Calculated properties

HfPbTl2S4 (space group P2/m, No. 10) / DFT-HSE06 / calculated minimum direct band gap 1.10 eV
CaICl (space group R-3m) / DFT-HSE06 / calculated minimum direct band gap 5.43 eV
Cs2AuSbBr6 (space group Fm-3m) / DFT-HSE06 / calculated minimum direct band gap 1.81 eV
BiRbTe2 (space group R-3m, No. 166) / DFT-HSE06 / calculated minimum direct band gap 1.80 eV
Cr2CuO4 (space group I4_1md, No. 109) / DFT-r2SCAN / calculated minimum direct band gap 0.41 eV
TiCCl4F4 (space group P-1) / r2SCAN+rVV10 / calculated minimum direct band gap 3.53 eV
InPbCsSe3 (space group Cmcm, No. 63) / DFT-HSE06 / calculated minimum direct band gap 1.98 eV
Au3Rb5S4 (space group C2, No. 5) / DFT-HSE06 / calculated minimum direct band gap 3.36 eV
AgTmCa2Te4 (space group Cmmm, No. 65) / HSEsol (remark: 4f levels left out) / calculated minimum direct band gap 2.02 eV
Fe2Ni3O6 (space group C2/m, No. 12) / r2SCAN+U / calculated minimum direct band gap 2.47 eV
PdSmKO3 (space group C2/m, No. 12) / DFT-HSE06 (remark: 4f levels left out) / calculated minimum direct band gap 2.74 eV
VNiOF5 (space group P1, No. 1) / r2SCAN+U+rVV10 / calculated minimum direct band gap 2.39 eV
TaBiRb2O6 (space group Fm-3m, No. 225) / r2SCANh / calculated minimum direct band gap 1.75 eV / mass density 7.92 g/cc / E_hull (compound itself excluded from the hull) 50 meV/atom
Mg3LiNaTe4 (space group P-43m, No. 215) / HSEsol / calculated minimum direct band gap 3.10 eV / mass density 3.56 g/cc
Li2PtO3 (space group C2/m) / DFT-PBE / calculated minimum direct band gap 1.93 eV [observed: band gap 2.3 eV (UV-visible reflectance)]
RhO2H (space group R3m, No. 160) / DFT-HSE06 / calculated minimum direct band gap 3.45 eV